triclinic AlGaP2Se2Te6 (P1, #1) by LDA => reciprocal of the direction-averaged inverse hole effective mass 0.617 m_e
tetragonal BeMg3Se4 (I-42m, #121) by vdW-DF3-opt2 => reciprocal of the direction-averaged inverse hole effective mass 0.471 m_e
cubic Mg6O8Sn (Fm-3m, #225) by PBEsol+D3(BJ) => lowest ω_opt(Γ) (< 0 if imaginary) 186.3 1/cm, average ε∞ 3.237, direction-averaged n(0) 1.799, signed birefringence (nε − nω) 0.000
orthorhombic Cu2SnTe3 (Imm2, #44) by r2SCAN-L => near-Fermi-level density of states (DOS, window half-width ≈ 0.2 eV) 0.109 states/eV per atom
K2PbHgCl6 (R3) by vdW-DF2 => heat of formation -1.53 eV per atom
Nb2Mn (I4/mcm) by PBEsol+SOC => calculated energy gap 0.00 eV
trigonal S4Te2Zr3 (P-3m1, #164), (0001) plane strained biaxially by -0.5% by r2SCAN+rVV10 => εzz (z normal to the (0001) plane) 0.247 %
rhombohedral CoF6Sn (R-3, #148) by PBEsol+SOC => total magnetic moment per atom 0.37 μB/atom
rhombohedral AgBr2Na (R-3m, #166) by LDA => heat of formation -1.29 eV per atom
orthorhombic NZnZr2 (Cmcm, #63) by vdW-DF3-opt1 => near-Fermi-level density of states (DOS, window half-width ≈ 0.2 eV) 0.497 states/eV per atom
tetragonal Al2GaN3 (I-4m2, #119) by PBEsol => reciprocal of the direction-averaged inverse hole effective mass 0.601 m_e
monoclinic Ag3Ca2Ga (Cm, #8) by r2SCAN+SOC => near-Fermi-level density of states (DOS, window half-width ≈ 0.2 eV) 0.520 states/eV per atom
orthorhombic AgAu2Hf3Zn6 (Immm, #71) by r²SCAN => volume 16.2 Å^3/atom
BSH (P21/m), on the lattice of BSF by evGW@r2SCAN => calculated lowest direct bandgap 6.474 eV
tetragonal AgLuPd2 (P4/mmm, #123) by HISS => Debye temperature from elastic wave velocities 260.9 K
cubic Al4N3P (P-43m, #215), (001) biaxial strain, ε∥ = +2.25%, ε⊥ = 0 by r²SCAN => ⟨dNN⟩ 2.020 Å, shortest P nearest-neighbour distance 2.222 Å, longest P–neighbour distance in the first coordination sphere 2.222 Å
tetragonal Al2ScSi (I4/mmm, #139) by r²SCAN => volume 16.6 Å^3/atom
cubic Co2Si (dicobalt silicide) (Fm-3m, #225) by HSE06 (remark: doubtful) => lowest ω_opt(Γ) (< 0 if imaginary) -364.0 1/cm
Ba2SrGa2 (P-3m1) by MACE-MPA-0 (machine-learned potential) => lowest ω_opt(Γ) (< 0 if imaginary) 56.36 1/cm
tetragonal CuNbZn2 (P4/mmm, #123) by PBEsol => near-Fermi-level density of states (DOS, window half-width ≈ 0.2 eV) 0.384 states/eV per atom, Fermi velocity averaged over the Fermi surface 6.503 10⁵ m/s, Hill-averaged shear modulus GH 64.58 GPa, Young's modulus (Voigt–Reuss–Hill average) 169.3 GPa, C11 224.2 GPa, C12 108.2 GPa
triclinic AgAuN4Te2 (P-1, #2) by rVV10 => volume 26.3 Å^3/atom
orthorhombic GeO4Si (Cmmm, #65) by AK13 => calculated energy gap 4.10 eV
cubic ReSTe (F-43m, #216) by HSE06 => calculated energy gap 0.54 eV
cubic SnF4 (tin tetrafluoride) (I-43m, #217), P = 6 GPa by PET-OMat-S+D3(BJ) (machine-learned potential) => volume 12.1 Å^3/atom; vs experiment: SnF4 (I4/mmm) at ambient pressure: volume = 13.01 Å³/atom (diffraction)